First-principles data

* trigonal ordered InTe0.25Se0.25S0.5 (P3m1, trigonal), Sb replacing S (site 2 of 2), 1 in 8: LDA (remark: doubtful) cell spin magnetic moment 0.001 Bohr magnetons, largest local spin magnetic moment μ_spin 0.000 Bohr magnetons
* monoclinic Si6GeCSn4 (C2, monoclinic): PBEsol average distance from Ge to its 4 nearest neighbors 2.576 Å, average distance from C to its 4 nearest neighbors 2.118 Å
* (111)-oriented L12 scandium trialuminide surface, 9.4 Å film: PBE (remark: doubtful: it includes the strain energy of another functional's geometry) E_surf 1.26 J/m2
* orthorhombic Hf4Al3 (Cmmm, orthorhombic), Ga replacing Al, 1 in 12: PBEsol energy of substitution -0.25 eV
* monoclinic GaAsP2 (Cm, monoclinic), 2D form, 1 layer: PBE+D3(BJ) formation energy from the elements 0.14 eV atom⁻¹
* MgCdZn2Te4 (Cm), (010) surface, 11.0 Å film: MACE-MPA-0 (machine-learned potential) E_surf 0.20 J/m2
* Al8P3As5 (Cm), neutral As-on-P antisite (site 2 of 3), 32-atom cell, from the pure elements: MACE-MPA-0 (machine-learned potential) E_form 0.24 eV
* trigonal SrGa2H2 (P-3m1, trigonal), Zr replacing Sr, 1 in 8: PBE density of states N(E) averaged over approximately EF ± 0.4 eV 0.155 states/eV per atom
* MgGeO3 (C2/m): PBEsol average volume per atom 10.1 Å^3/atom; vs observed: MgGeO3 (C2/c): volume = 10.88 Å³/atom (293 K, diffraction)
* trigonal ordered Si0.5Ge0.5 (P3m1, trigonal), neutral Cu in an interstitial position, 32-atom cell: vdW-DF-C09 calculated occupied-unoccupied gap 0.000 eV
* GaAlS3 (R-3), Si substituting for Ga, 25% Si: PBEsol calculated max. energy gap near EF 1.194 eV, calculated occupied-unoccupied gap 0.000 eV
* (10-10)-oriented 2H-silver surface, 12.3 Å film: SevenNet-l3i5 (machine-learned potential) E_surf 0.70 J/m2; vs observed: Ag (Fm-3m): mean surface energy = 1.14 J/m² (crystal-vapour)